Simulation summary

## alpha-yttrium sulfide fluoride (P4/nmm, tetragonal), (100) surface, film thickness 14.9 Å
GGA-PBEsol results
computed bandgap energy: 1.5 eV

## cubic SnPo (F-43m, cubic), (110) surface, film thickness 5.1 Å
mTASK results
computed bandgap energy: 1.5 eV

## orthorhombic W2VReS8 (Imm2, orthorhombic)
HSE06+D3(BJ) results
computed bandgap energy: 1.0 eV

## hexagonal IrAl3 (P6_3/mmc, hexagonal), (0001) surface, film thickness 3.9 Å
HSE results
computed bandgap energy: 0.0 eV

## monoclinic Hg3S2Se (Cc, monoclinic)
HISS results
computed bandgap energy: 0.5 eV

## monoclinic CaTlI3 (P2_1/m, monoclinic), atomically thin sheet, 1L nanosheet
r²SCAN+rVV10 results
computed bandgap energy: 3.7 eV

## tetragonal Y5RhAu4 (P4/mmm, tetragonal)
HSE results
computed bandgap energy: 0.0 eV

## orthorhombic In2SeS (Imm2, orthorhombic), atomically thin sheet, 1L nanosheet
HISS results
computed bandgap energy: 2.9 eV

## EuPd3, (111) slab, film thickness ~7 Å
HSE03 results
computed bandgap energy: 0.0 eV

## Ge3N4, (0001) film, about 8 Å thick, with Sb for the outermost N
DFT-LDA results
computed bandgap energy: 0.7 eV

## NbI3Br (C2/m)
PBE0-1/3 results
computed bandgap energy: 1.9 eV

## orthorhombic AuSnBi2 (Pmmn, orthorhombic), (100) surface, film thickness 7.8 Å
r²SCAN results
computed bandgap energy: 0.0 eV

## orthorhombic KLi2Sb (Pmmn, orthorhombic)
HSE results
computed bandgap energy: 1.5 eV

## monoclinic MgAgInSe3 (Cm, monoclinic), (010) surface, film thickness 8.5 Å
HSE results
computed bandgap energy: 2.4 eV

## ZrCu2Ga (P63/mmc), (10-10) surface, 3.6 Å film
HSE results
computed bandgap energy: 0.0 eV

## rhombohedral CsLaSTe (R3m, rhombohedral), (11-20) surface, film thickness 4.5 Å
HISS results
computed bandgap energy: 3.5 eV

## trigonal Mo2CoNi2Si4 (P-3m1, trigonal), (11-20) surface, film thickness 3.8 Å
HSE results
computed bandgap energy: 0.0 eV

## alpha-uranium(VI) oxide (P-3m1, trigonal), (10-10) surface, film thickness 16.3 Å
GGA-PBEsol results
computed bandgap energy: 1.7 eV
expt.: UO3 (P-3m1): band gap = 2.26 eV (film, UV-vis spectroscopy)

## hexagonal Y3CuAl3Si2 (P-62m, hexagonal)
GGA-PBEsol results
computed bandgap energy: 0.0 eV

## orthorhombic HgZn4Te5 (Imm2, orthorhombic)
DFT-LDA results
computed bandgap energy: 0.6 eV

## monoclinic KNaZnO2 (C2/c, monoclinic), (001) surface, film thickness 8.9 Å
HSE results
computed bandgap energy: 3.0 eV

## tetragonal Mg5IrPd4 (P4/mmm, tetragonal), (101) surface, film thickness 9.3 Å
BEEF-vdW results
computed bandgap energy: 0.0 eV

## rhombohedral Mg2Cd3S4Te (R3m, rhombohedral), (11-20) surface, film thickness 8.3 Å
mBEEF results
computed bandgap energy: 2.3 eV

## YNiSiN (P4/nmm), (100) surface, 7.2 Å film
PBEsol+DMFT results
computed bandgap energy: 0.0 eV

## tetragonal TiTaCu (P4/nmm, tetragonal), (100) surface, film thickness 4.8 Å
HSEsol results
computed bandgap energy: 0.0 eV

## HfPtPd2 (I4/mmm), (100) surface, 9.9 Å film
GGA-PBEsol results
computed bandgap energy: 0.0 eV

## MgCd2ZnO4 (C2/m), (010) surface, 6.3 Å film
HISS results
computed bandgap energy: 2.2 eV

## orthorhombic VMo11 (Immm, orthorhombic)
HSE results
computed bandgap energy: 0.0 eV

## monoclinic SnSi2GeSe8 (C2, monoclinic)
DFT-LDA results
computed bandgap energy: 1.6 eV

## rhombohedral chromium disulfide (R3m, rhombohedral), atomically thin sheet, 4 monolayers
LAK results
computed bandgap energy: 0.5 eV

## CoPdSb2 (P-3m1)
HSE results
computed bandgap energy: 0.0 eV

## Au3Ag6In2, (001) slab, ~10 Å thick, indexed on the ordered crystal's axes, outermost Ag replaced by Co
GGA-PBEsol results
computed bandgap energy: 0.0 eV